Simulation summary

Formula & Space group & Case & Theory & Result & measured \\
\hline
D022 niobium trialuminide & - & under uniaxial strain of +3.6% in the [001] direction & PBEsol & density of states within about 0.2 eV of the Fermi level 0.146 states/eV per atom; energy relative to the unstrained cell 15.99 meV/atom; uniaxial stress, positive in tension 9.078 GPa & - \\
NbTe2 & - & sheet & revPBE & density of states within about 0.2 eV of the Fermi level 1.039 states/eV per atom & - \\
TbAs (terbium arsenide) & I4/mmm, tetragonal & - & SevenNet-l3i5 (machine-learned potential) & volume 25.1 Å³/atom & TbAs (Fm-3m): volume 24.73 Å³/atom (diffraction) \\
Sn$_4$Si$_4$C$_5$Ge$_3$ & Pm, monoclinic & - & optB86b-vdW & density of states within about 0.4 eV of the Fermi level 0.143 states/eV per atom & - \\
Ti4CN3 & Pm-3m & +0.5% uniaxial strain along [110] & PBEsol & volume 9.5 Å³/atom & - \\
Na$_3$VO$_4$ (sodium orthovanadate) & I-42m, tetragonal & - & r2SCAN0 & theoretical smallest direct gap 6.794 eV & - \\
ordered In$_{0.5}$Ga$_{1.5}$O$_3$ & Cm, monoclinic & - & PBE & energy of formation -1.68 eV/atom & - \\
Fe$_3$Co & Cmmm, orthorhombic & - & WC & density of states within about 0.2 eV of the Fermi level 0.948 states/eV per atom; mean Fermi velocity 3.145 10⁵ m/s; spin polarisation near the Fermi level -1.18 %; largest spin moment on one atom 2.394 μB & - \\